crystal  space group  case  method  volume [Å³ per atom]  lab value
Ca2Pb3O8  No. 166  -  r2SCAN+rVV10  15  -
CsMn2AsPo  Cmcm  -  r2SCAN+rVV10  30  -
Ba3Mg3Bi4  No. 220  -  r2SCAN+rVV10  34  -
BaEuSc2O5  No. 123  -  GGA-PBE  15  -
Ce2Co2In  P4/mbm  -  r²SCAN  20  -
SnI4  No. 13  -  r2SCAN+rVV10  40  SnI4 (Pa-3): volume = 46.07 Å³/atom (diffraction)
Pr4Al3Si5  No. 25  -  r²SCAN  22  -
ordered Sr1.75Ca1.25Cd  No. 99  -  r²SCAN  41  -
WCr2Si6  No. 139  -  r²SCAN  12  -
Lu2BiO4I  No. 99  -  optB86b-vdW  18  -
K3BO3  No. 2  -  GGA-PBE  19  -
LiMnCoSi  No. 216  -  GGA-PBE  11  -
CaCu2Ga  No. 166  -  r²SCAN  19  -
CdS2O7  No. 2  -  r²SCAN  16  -
Ba2ZnN2  No. 139  -  r²SCAN  22  volume = 22.51 Å³/atom (diffraction)
CaAs2O6  No. 162  -  r2SCAN+rVV10  11  -
BeTi2O2(AsO4)2  No. 43  -  r²SCAN  12  -
Ca2Ge  Pnma  -  HSE  28  Ca2Ge (P63mc): volume = 31.39 Å³/atom (diffraction)
RbZr2S4  No. 11  non-spin-polarized  r2SCAN+rVV10  27  -
K2Hf2As2O  No. 139  -  r²SCAN  23  -
TiSeBr  No. 6  -  r²SCAN  25  -
Mo2TcB2  P4/mbm  -  r²SCAN  11  -
BaZnGe2Se6  P1  -  GGA-PBEsol  26  -
MnHfTaO6  No. 7  -  GGA-PBE  12  -
CaCoSi  No. 62  -  r²SCAN  16  -
Zr2Al3C4  No. 194  -  r²SCAN  12  -
Ta4Re3Cu  No. 229  -  GGA-PBE  16  -
CsFeSe2  No. 15  -  r2SCAN+rVV10  32  -
RbKAuAs  No. 57  -  r2SCAN+rVV10  30  -
Ba2CeNbO6  No. 12  -  r2SCAN+U  16  -
Tl5InTe4  No. 2  -  r2SCAN+rVV10  35  -
MgV7O8  No. 12  -  r²SCAN  10  -